Crystal  Symmetry  System  Functional  Remark  Result  measured
monoclinic ReMo3S5Se3  No. 6  P_Se (site 2 of 3), 1/6 substitution  PBE+D3(BJ)  doubtful  density of states within about 0.4 eV of the Fermi level 0.187 states/eV per atom  -
monoclinic Cd2Li4SiGeO8  No. 5  -  DFT-PBE  doubtful  hole mass (harmonic mean over directions) 2.945 m_e  -
(001)-oriented CrB-type VB surface  -  5.9 Å thick  DFT-PBE  -  density of states within about 0.2 eV of the Fermi level 0.509 states/eV per atom  -
tetragonal NiFeLi2O4  No. 119  Fe_Li^× (site 1 of 2), 32 atoms/cell  DFT (LDA)  doubtful  net spin moment of the cell 13.01 μB  -
MoSiC2  P3m1  -  DFT-PBE  -  lattice constant a 3.118 Å; lattice constant c 5.575 Å; density 5.239 g/cm³; mean distance to the nearest neighbour 1.938 Å; shortest distance between two atoms 1.889 Å  -
WMoO6  P4/nmm  Nb substituting for Mo, 1 in 4  DFT-PBE  -  substitution energy -0.83 eV  -
hexagonal Ga2Y  No. 191  Vac_Ga^×, 24 atoms/cell  DFT (r2SCAN)  -  density of states within about 0.4 eV of the Fermi level 0.454 states/eV per atom  -
CuPt-ordered GaAlAs2  R3m  (11-20) surface, 10.0 Å film  PET-MAD-S 1.6 (machine-learned potential)  -  surface energy 0.78 J/m²  -
(100)-oriented orthorhombic WTaN2 surface  No. 44  5.8 Å thick  DFT-PBEsol  -  density of states within about 0.2 eV of the Fermi level 0.609 states/eV per atom  -
orthorhombic VBiMg2O6  No. 62  Va_V^×, 40 atoms/cell  DFT-PBE  -  mean outward shift of the defect site's first shell of neighbours -0.139 Å; largest shift of a host atom 1.362 Å  -
orthorhombic SnO  No. 31  2D slab, 2L  DFT (r2SCAN)  -  ionization potential 5.47 eV  SnO (P4/nmm): ionisation energy 4.65 eV (film, p-type, measured in air, photoelectron spectroscopy in air)
2H-WSe2  P63/mmc  Cl substituting for Se, 1 in 16  r2SCANh  doubtful: the cell may not be fully relaxed  calculated widest gap near the Fermi level 0.745 eV; net spin moment of the cell 1 μB; largest spin moment on one atom 0.215 μB  undoped WSe2 (2H, P63/mmc): band gap 1.2 eV
monoclinic TiSiN2O  No. 9  -  HSE03  -  calculated band gap 3.50 eV  -
hexagonal TaHfN2  No. 187  P_N, 1/18 substitution  PET-MAD-S 1.6 (machine-learned potential)  -  substitution energy 3.72 eV  -
(100)-oriented tetragonal VNa3O4 surface  No. 121  7.5 Å thick  DFT (r2SCAN)  -  electron affinity 3.13 eV  -
orthorhombic Zn4S3Se  No. 38  -  MACE-MPA-0 (machine-learned potential)  -  energy of formation -0.78 eV per atom  -
trigonal Si3CGe2  No. 156  Vac_Ge^× (site 2 of 2), supercell size: 24 atoms, reference: pure elements  DFT (r2SCAN)  doubtful: it includes the strain energy of another functional's geometry  defect formation energy 1.78 eV  -
tetragonal GeSi5N8  No. 82  Vac_N^× (next to 1 Ge and 2 Si), 28 atoms/cell  DFT (r2SCAN)  -  calculated widest gap near the Fermi level 1.235 eV; calculated gap between filled and empty levels 0.787 eV  -
(010)-oriented monoclinic Al3InAs4 surface  No. 8  6.1 Å thick  DFT-PBEsol  -  mean distance to the nearest neighbour 2.468 Å; distance between the film's outermost nuclei 4.753 Å; shortest distance between two atoms 2.428 Å  -
hexagonal Ti2Zr3Si3  No. 193  Vac_Ti^×, 32 atoms/cell  DFT-PBE  -  density of states within about 0.4 eV of the Fermi level 0.646 states/eV per atom  -
trigonal Ga3InSe3S  No. 156  Cl_Se (site 1 of 3), 1/12 substitution  PBE+D3(BJ)  -  substitution energy 0.52 eV  -
LaTiTaO6  P312  -  optB86b-vdW  doubtful: it includes the strain energy of another functional's geometry  energy of formation -3.41 eV per atom  -
tetragonal Ni2SrAs2  No. 139  Vac_Ni^×, +1.2% biaxial strain in the (001) plane of the ordered structure, 25-atom supercell  DFT-PBE  -  mean outward shift of the defect site's first shell of neighbours -0.007 Å; largest shift of a host atom 0.055 Å  -
NbMo2TaS8  P-6m2  neutral Ta-on-Mo antisite, 36-atom cell  PBE+D3(BJ)  -  mean outward shift of the defect site's first shell of neighbours 0.034 Å; largest shift of a host atom 0.037 Å  -
cubic Cs2SiF6  No. 225  -  HSE06@PBE  -  calculated widest gap near the Fermi level 9.376 eV; calculated gap between filled and empty levels 9.376 eV  -
1T-SnSe2  No. 164  2D slab, 3L  HSEsol  -  ionization potential 6.48 eV  -
tetragonal Al4P2AsSb  No. 111  Vac_Al^×, supercell size: 32 atoms, reference: pure elements  PET-OMat-S (machine-learned potential)  -  defect formation energy 3.35 eV  -
Sc2VN3  P-3m1  Hf substituting for V, 1 in 4  optB88-vdW  -  density of states within about 0.4 eV of the Fermi level 0.335 states/eV per atom  -
MgZrRuGa  F-43m  -  PET-OMAD-S (machine-learned potential)  -  longitudinal speed of sound in a polycrystal 4.889 km/s; transverse speed of sound in a polycrystal 2.213 km/s; elastic Debye temperature 291.5 K  -
rhombohedral MgGeSi2O6  No. 146  2D slab, 1L  HSE06@PBE  -  calculated smallest direct gap 4.717 eV  -
monoclinic Sn3SiS8  No. 5  -  revPBE  doubtful  hole mass (harmonic mean over directions) 2.200 m_e  -
Ba3Sn2RuO9  P-3m1  -  DFT-PBEsol  -  volume 13.7 Å³ per atom  -